Compound & Space group & System & experimental value & Functional & Remark & Result \\
\hline
K6MnCl8 & Fm-3m & - & - & PBEsol & - & volume 31.0 Å³/atom \\
GaAlSb2 & Cm & neutral Ga vacancy, -1% biaxial (11-20) strain, 32-atom supercell, elemental reference states & - & PBEsol & - & formation energy 2.02 eV \\
(010) WIrO4 surface & Cmmm & 10.1 Å thick & - & WC & - & density of states within about 0.2 eV of the Fermi level 0.417 states/eV per atom \\
Zr2Ti2NbN5 & C2/m & - & - & PW91 & - & density of states within about 0.2 eV of the Fermi level 0.398 states/eV per atom \\
MgCdGe2P4 & I-4 & - & - & HSE06+D3(BJ) & doubtful: it includes the strain energy of another functional's geometry & energy of mixing from CdGeP2 and MgGeP2 in the I-42d structure -2.731 meV/atom \\
(111) cubic EuF2 surface & - & 6.6 Å thick & - & SevenNet-0 (machine-learned potential) & - & surface energy 0.29 J/m2 \\
Ba2SrTi3O9 & P4mm & neutral Ba vacancy (site 2 of 2), 30-atom cell & - & AM05 & doubtful: the moment doesn't fit the electron count, so bands are partly filled on this k-mesh & net spin moment of the cell 1.422 μB; largest spin moment on one atom 0.123 μB \\
Nb2CIn MAX phase & P63/mmc & - & - & PBEsol & - & density of states within about 0.4 eV of the Fermi level 0.436 states/eV per atom \\
Ag3La & Fm-3m & - & - & PBEsol & - & density 8.822 g/cm³; mean distance to the nearest neighbour 3.046 Å; lattice constant a 7.035 Å; mean distance from Ag to its 8 nearest neighbours 3.046 Å \\
MoFe2B4 & Immm & (001) surface, 18.8 Å film & - & CHGNet 0.3.0 (machine-learned potential) & - & surface energy 1.10 J/m2 \\
Sb2STe2 & P1 & neutral Te-on-S antisite (site 1 of 3), 30-atom cell, chemical potentials of the pure elements & - & PET-MAD-S 1.6+D3(BJ) (machine-learned potential) & - & formation energy 0.08 eV \\
(001) BaSiN2 surface & Cmce & 7.7 Å thick & bulk BaSiN2 (Cmce): band gap 4.1 eV (powder, diffuse reflectance) & HSE06@PBE & - & theoretical smallest direct gap 2.813 eV \\
Cu3VSeS3 & R3m & - & - & PBEsol & - & formation energy -0.59 eV/atom \\
(11-20) rhombohedral perovskite CsGeCl3 surface & - & 7.7 Å thick & - & HSE06@PBE & - & theoretical smallest direct gap 4.120 eV \\
MgZnO2 & P4/mmm & - & MgZnO2 (alloy, P63mc): band gap 4.5 eV (film) & PBE & - & theoretical smallest direct gap 2.659 eV \\
Hg2SeTe & R3m & neutral native Te interstitial, 28-atom cell, chemical potentials of the pure elements & - & PBE & doubtful: it includes the strain energy of another functional's geometry & formation energy 1.77 eV \\
InGa3Se3S & P3m1 & neutral S-on-Se antisite (site 1 of 3), 32-atom supercell & - & PBE+D3(BJ) & - & mean outward shift of the defect site's first shell of neighbours -0.035 Å; largest shift of a host atom 0.035 Å \\
(110) Mg2AgZn surface & Fm-3m & 14.1 Å thick & - & r2SCAN & - & surface energy 0.86 J/m2 \\
(11-20) CdZnSe2 surface & R3m & 6.2 Å thick & - & PBEsol+D3(BJ) & - & electron affinity 3.72 eV \\
(101) C16 Zr2Fe surface & - & 6.3 Å thick & - & LDA & - & density of states within about 0.2 eV of the Fermi level 1.367 states/eV per atom \\
(11-20) InN surface & - & 5.3 Å thick & - & PW91 & - & ionization energy 5.28 eV \\
GeSi2N4 & Imma & neutral Si-on-Ge antisite, 28-atom supercell & - & PBEsol & - & theoretical widest gap near the Fermi level 2.074 eV; theoretical gap between filled and empty levels 2.074 eV \\
beta-Ge3N4 & P63/m & - & - & LDA & - & theoretical band gap 1.77 eV \\
(111) Ru surface & Fm-3m & 13.0 Å thick & - & PBE & - & density of states within about 0.2 eV of the Fermi level 1.228 states/eV per atom \\